First-principles data

[SevenNet-0 (machine-learned potential)] tetragonal MgMn3Se4 [P-4m2]: volume = 26.5 Å³ per atom
[GGA-PBEsol] monoclinic Ni3Al4 [C2/m]: formation energy = -0.41 eV per atom
[GGA-PBEsol] trigonal Pb3Hf2SnO9 [P3m1]: hole mass (harmonic mean over directions) = 0.870 m_e
[r²SCAN] CdZnGe2O6 [R3]: formation energy = -1.68 eV per atom
[r²SCAN] tetragonal Sr2TiRuO6 [P4/mmm], biaxially strained by +3.6% in the (100) plane, cell otherwise fixed: mean distance to the nearest neighbour = 2.153 Å, shortest distance from Sr to its first shell of neighbours = 2.806 Å, longest distance from Sr to its first shell of neighbours = 2.898 Å
[MACE-MPA-0 (machine-learned potential)] CuAu-ordered Ga2AsSb [P-4m2], +4.5% uniaxial strain parallel to [001]: energy relative to the unstrained cell = 8.161 meV/atom, uniaxial stress, positive in tension = 2.261 GPa
[PET-OMAD-S+D3(BJ) (machine-learned potential)] Ga2PBr [R3m] (remark: without LO-TO splitting): highest zone-center phonon = 397 cm⁻¹
[GGA-PBE] alpha-Si3N4 (remark: doubtful: it includes the strain energy of another functional's geometry): formation energy = -1.17 eV per atom; vs expt.: formation enthalpy -850.9 kJ/mol, or -1.26 eV/atom (α)
[vdW-DF-cx] Co3Cu3Sn2 [R-3m] (remark: doubtful: it includes the strain energy of another functional's geometry): formation energy = 0.13 eV per atom
[r²SCAN] CaAg4Sb2 [R-3m] (remark: doubtful: it includes the strain energy of another functional's geometry): formation energy = -0.32 eV per atom
[GGA-PBE] Co22CdB6 [Fm-3m]: largest spin moment on one atom = 1.960 μB
[EAM (force field)] L12 FeCu3 (remark: not the ground state): lowest optical phonon at the zone centre (negative if imaginary) = 161.4 cm⁻¹
[PET-MAD-S 1.6 (machine-learned potential)] hexagonal Sr2Y2CP2 [P-6m2]: elastic constant C44 = 20.20 GPa
[GGA-PBEsol] 4H-Ge, (0001) biaxial strain, ε = -1% (remark: without LO-TO splitting): highest zone-center phonon = 293 cm⁻¹; vs expt.: unstrained Ge (diamond, Fd-3m): highest zone-centre phonon 300.7 cm⁻¹ (single crystal, 298 K, Raman scattering)
[GGA-PBE] MgCdZnO3 [Imm2], +3% uniaxial strain along [100]: lattice constant a = 3.474 Å, lattice constant b = 3.407 Å, lattice constant c = 14.01 Å, density = 5.011 g/cm³, mean distance to the nearest neighbour = 2.045 Å, shortest distance from O to its first shell of neighbours = 1.999 Å
[GGA-PBEsol] trigonal Ge7Si5 [P3m1]: lattice constant a = 3.926 Å, lattice constant c = 19.47 Å, density = 4.145 g/cm³, mean distance to the nearest neighbour = 2.404 Å
[GGA-PBE] monoclinic Pt3PdGe2Si2 [Pm], at the lattice parameters of Pt3NiGe2Si2: density of states within about 0.2 eV of the Fermi level = 0.238 states/eV per atom
[PET-MAD-S 1.6 (machine-learned potential)] trigonal YScAlN3 [P3m1]: lowest optical phonon at the zone centre (negative if imaginary) = 151.3 cm⁻¹
[rev-vdW-DF2] trigonal Ge2Ga2O5 [P-3m1]: hole mass (harmonic mean over directions) = 1.069 m_e
[GGA-PBE] hexagonal Co3Cd3Al7 [P6_3/mmc]: volume = 15.8 Å³ per atom
[r²SCAN] Y2PF3 [Cmmm]: lattice constant a = 7.935 Å, lattice constant b = 8.612 Å, lattice constant c = 4.193 Å, density = 3.080 g/cm³, mean distance to the nearest neighbour = 2.265 Å, shortest distance from F to its first shell of neighbours = 2.163 Å
[GGA-PBE] tetragonal BaCrSb2 [I4/mmm], under an applied pressure of 2 GPa: change in volume = -4.436 %
[PET-OMAD-S+D3(BJ) (machine-learned potential)] trigonal InGa3Te4 [P3m1]: shear modulus (Hill average) = 19.33 GPa, Young's modulus (Hill average) = 48.73 GPa, elastic constant C11 = 68.66 GPa, elastic constant C12 = 24.53 GPa, elastic constant C13 = 16.99 GPa, elastic constant C33 = 54.57 GPa
[GGA-PBEsol] tetragonal BaCaHf2O6 [P4/mmm] (remark: without LO-TO splitting): highest zone-center phonon = 808 cm⁻¹
[optB88-vdW] ilmenite (TiFeO3), (0001) biaxial strain, ε = +3%: magnetic moment = 0.80 μB per atom
[GGA-PBE] orthorhombic Hf3TiO8 [Amm2], at the lattice parameters of Hf3ZrO8: mean distance to the nearest neighbour = 2.016 Å, mean distance from the Ti site to its 4 nearest neighbours = 1.974 Å
[GGA-PBEsol] Cd4Zn2S3Se3 [P3m1], +1.5% shear strain between [11-20] and [0001]: mean distance to the nearest neighbour = 2.481 Å, shortest distance from Cd to its first shell of neighbours = 2.509 Å, longest distance from Cd to its first shell of neighbours = 2.636 Å
[r²SCAN] tetragonal MnAu2 [I4/mmm]: density of states within about 0.2 eV of the Fermi level = 0.323 states/eV per atom, spin polarisation near the Fermi level = -16.28 %, largest spin moment on one atom = 4.124 μB; vs expt.: ordered moment 3 μB (CaC2 type, for Mn)
[LDA] cubic NiSi2 [Fm-3m], -1.6% uniaxial strain parallel to [001]: volume = 12.8 Å³ per atom; vs expt.: unstrained NiSi2 (Fm-3m): volume 13.17 Å³/atom (diffraction)
[rev-vdW-DF2] trigonal Al3B3N4P2 [P3m1]: volume = 13.3 Å³ per atom
[MACE-MPA-0 (machine-learned potential)] cubic PtNiSi [F-43m]: volume = 14.8 Å³ per atom
[MS2] MoZrSe4 [P-6m2], -2% biaxial strain in the (0001) plane: computed band gap = 0.00 eV